- Sr4As2BrI (R-3m): r²SCAN cell volume per atom 34.7 Å³ per atom
- B2PSb (R3m), under uniaxial strain of +2% in the [11-20] direction: SevenNet-l3i5+D3(BJ) (machine-learned potential) energy relative to the unstrained structure 3.092 meV per atom, uniaxial stress (tension positive) 3.418 GPa
- ZrMo2N3 (P4/mmm): PET-OMat-S (machine-learned potential) cell volume per atom 10.9 Å³ per atom
- Ni2MgO3 (C2/m): HSE06 (remark: doubtful) conduction-band effective mass 1.43 m_e
- NbAs2 (C2/m), (100) plane strained biaxially by +1.5%: GGA-PBEsol calculated VBM–CBM gap 0.00 eV; vs experimental value: unstrained NbAs2 (C2/m): band gap 0 eV (a metal, no gap)
- SnCa2Sb2 (Immm): r²SCAN+SOC N(E) within ~0.2 eV of E_F 0.329 states/eV per atom
- NiO (Cmcm): r²SCAN calculated VBM–CBM gap 1.10 eV; vs experimental value: NiO (rock salt, Fm-3m): band gap 3.7 eV
- La2AsSe (R-3m): OFR2 N(E) within ~0.2 eV of E_F 0.400 states/eV per atom, average Fermi velocity 6.243 10⁵ m/s
- Al2CO (I-42d): WC (remark: doubtful: it includes the strain energy of another functional's geometry) ΔE_f -1.26 eV/atom
- Ag2ScInS4 (I-4), +1.2% shear strain between [001] and [100]: PET-MAD-S 1.6 (machine-learned potential) energy relative to the unstrained structure 0.208 meV per atom, shear component of the stress tensor 0.204 GPa
- RhCuGa2 (I-4m2), on the lattice of CoCuGa2: SCAN+rVV10 N(E) within ~0.2 eV of E_F 0.212 states/eV per atom, average Fermi velocity 8.703 10⁵ m/s
- B2 RuZr (Pm-3m): r²SCAN-L N(E) within ~0.2 eV of E_F 0.298 states/eV per atom, average Fermi velocity 6.682 10⁵ m/s
- Cu2CdSiS2Te2 (C2), +2% uniaxial strain along [001], other dimensions held: HSE06 mean distance to the closest neighbouring atom 2.360 angstrom, shortest Si nearest-neighbour distance 2.170 angstrom, first-shell Si bond distance (max.) 2.170 angstrom
- Ga5NiCoLa (Imm2): SevenNet-l3i5 (machine-learned potential) bulk modulus K 92 GPa
- InMoO4F (C2/m), at 6 GPa: HSE06 calculated E_g^dir 5.289 eV
- Ru2AlSi (Fm-3m): SevenNet-l3i5 (machine-learned potential) lowest Γ-point phonon frequency excluding acoustic modes (imaginary reported as negative) 189.4 cm^-1
- WRuO4 (I4_1md): vdW-DF-C09 (remark: doubtful: it includes the strain energy of another functional's geometry) ΔE_f -1.92 eV/atom
- ordered Sn0.5Si0.5Pb3 (P3m1): optB88-vdW cell volume per atom 40.4 Å³ per atom
- Ta2CrFe (Fm-3m), +2% biaxial strain in the (001) plane: r²SCAN (remark: without LO-TO splitting) top zone-centre optical mode 304 cm^-1
- PdCsCl3 (C2/m): LDA lowest Γ-point phonon frequency excluding acoustic modes (imaginary reported as negative) 32.10 cm^-1
- AlCu2Ir (P2/m): GGA-PBEsol bulk modulus K 200 GPa
- In2Al4P5Bi (P3m1): r²SCAN mass density 4.057 g/cm^3, mean distance to the closest neighbouring atom 2.428 angstrom, unit cell dimension a 4.069 angstrom, lattice parameter c 20.02 angstrom, mean Bi-site bond distance (CN = 4) 2.684 angstrom
- In4NP2Bi (Pmm2): r²SCAN ΔE_f -0.04 eV/atom
- YCo2Si2 (I4/mmm): HSE06 calculated VBM–CBM gap 0.00 eV
- Ca2Ba2P2O (I4/mmm): r²SCAN conduction-band effective mass 0.26 m_e
- HgMn4SeTe4 (I-4): HSE06 (remark: not the ground state) mass density 5.254 g/cm^3, mean distance to the closest neighbouring atom 2.689 angstrom, unit cell dimension a 10.03 angstrom, lattice parameter c 6.346 angstrom, mean Mn-site bond distance (CN = 4) 2.728 angstrom
- NiMnPt2Co4Cu4 (I4/mmm): GGA-PBEsol N(E) within ~0.4 eV of E_F 0.952 states/eV per atom, spin polarisation of the electronic states near the Fermi level -59.30 %, shear modulus (VRH average) 92.13 GPa, isotropic Young's modulus in the Voigt–Reuss–Hill (VRH) scheme 239.8 GPa, highest Gamma-point phonon wavenumber of the calculated cell 271.7 cm^-1, largest on-site spin moment 3.502 μ_B
- Zn4Cd3Se7 (R3): r²SCAN ΔE_f -0.80 eV/atom
- CdRb4P2 (R-3m): SevenNet-0 (machine-learned potential) ΔE_f -0.34 eV/atom
- AlGa6N7 (R3m): RS-DDH calculated VBM–CBM gap 3.47 eV
- In6TeS5 (Cm): GW (G0W0@r²SCAN) calculated VBM–CBM gap 1.70 eV
- ordered Al0.8Ga0.2 (I4/m): MACE-MPA-0 (machine-learned potential) cell volume per atom 16.7 Å³ per atom